At the PBEsol level, GaAl3P3As in Pm shows a volume of 21 Å³ per atom.
At the LDA level, Be6CdHgSe8 in F-43m shows a volume of 19 Å³ per atom.
According to r²SCAN, Ti2Sb2TeSe in Imm2 (external pressure of 0.5 GPa) has a volume of 22 Å³ per atom.
At the HSE06+D3 level, C18H4Cl4N4S4 in P-1 (external pressure of 2 GPa) shows a volume of 13 Å³ per atom. In the lab, C18H4Cl4N4S4 (P-1) at ambient pressure shows a volume of 13.47 Å³/atom (93 K, diffraction).